| Crystal | Space group | Case | Functional | Remark | Result | observed |
|---|---|---|---|---|---|---|
| orthorhombic ZnSiN2 | - | r²SCAN-relaxed geometry | G0W0 from PBE | - | computed smallest direct band-gap energy Eg,dir 5.29 eV | - |
| Ba5(BO3)3F | Pnma | on the r2SCAN structure | B3LYP | - | computed bandgap 6.0 eV | optical gap 5.3 eV (orthorhombic, Sr5(BO3)3F type, single crystal, 300 K, optical absorption) |
| beta-MnS | No. 216 | - | DFT (PBEsol) | without LO-TO splitting | highest optical phonon frequency at Γ 310 cm-1 | MnS (rock salt, Fm-3m): highest zone-centre phonon 185 cm⁻¹ (infrared reflectance) |
| PbFe12O19 | P63/mmc | - | PBE+D3 | D3 may have made this false | mean atomic volume 11 Å3/atom | volume 10.44 Å³/atom (diffraction) |
| BaV6O11 | No. 194 | - | optB88-vdW | - | magnetic moment 0.6 μ_B/atom | - |
| Ce3Ga3Ge2O10S3 | No. 190 | - | r2SCANh | - | mean atomic volume 16 Å3/atom | - |
| ZnTa2O6 | P42/mnm | - | HSE06, corrected for spin-orbit coupling | - | heat of formation -2.6 eV/atom | - |
| YGa | Cmcm | - | r2SCAN meta-GGA | - | heat of formation -0.8 eV/atom | formation enthalpy -140 kJ/mol (powder, high-temperature direct synthesis calorimetry) |
| C15 HoPt2 | - | - | DFT (PBEsol) | - | length of lattice vector a 7.566 Å | a = 7.591 Å (diffraction) |
| theta-CuAl2 | - | - | rVV10 | - | elastic constant C33 188 GPa; elastic constant C44 22.6 GPa; elastic constant C66 40.0 GPa | - |
| SrGa2S4 | No. 70 | r²SCAN-relaxed geometry | B3LYP | - | computed smallest direct band-gap energy Eg,dir 4.32 eV | - |
| Sc5Ga3 | P63/mcm | - | r2SCAN+D4 | - | mean atomic volume 21 Å3/atom | - |
| NaCeP2Se6 | P21/c | - | r2SCAN+D4 | - | heat of formation -0.9 eV/atom | - |
| C15 GdFe2 | No. 227 | - | DFT (PBE) | - | spin moment per Gd atom 7.30 μB; spin moment per Fe atom 2.08 μB | - |
| rutile-type RuO2 | - | - | r2SCAN meta-GGA | - | heat of formation -1.2 eV/atom | formation enthalpy -72.8 kcal/mol (298 K) |
| wurtzite ZnS | - | - | revPBE | - | elastic constant C33 126 GPa; elastic constant C44 27.1 GPa; elastic constant C66 31.2 GPa | C33 140 GPa (single crystal, ultrasonic), C44 28.6 GPa, C66 32.4 GPa |